With SOGGA, we obtain for dolerophanite (Cu2SO5) (remark: doubtful: the moment doesn't fit the electron count, so bands are partly filled on this k-mesh) a calculated widest gap near the Fermi level of 2.456 eV and a calculated gap between filled and empty levels of 0.000 eV.
With DFT-r2SCAN, we obtain for a neutral Se-on-S antisite in ordered PbS0.5Se0.5 (P4/mmm, #123) (32-atom cell) a calculated widest gap near the Fermi level of 0.530 eV and a calculated gap between filled and empty levels of 0.530 eV. When undoped PbS0.5Se0.5 (alloy, Fm-3m) is measured, the band gap is 0.33 eV (300 K).
Calculations on AgCu2PS4 (Pmn21, #31) with GW (G₀W₀@r2SCAN) yield a calculated widest gap near the Fermi level of 2.044 eV and a calculated gap between filled and empty levels of 2.044 eV.
With evGW0@r2SCAN, we obtain for In2AlAs3 (P21, #4) a calculated widest gap near the Fermi level of 1.161 eV and a calculated gap between filled and empty levels of 1.161 eV.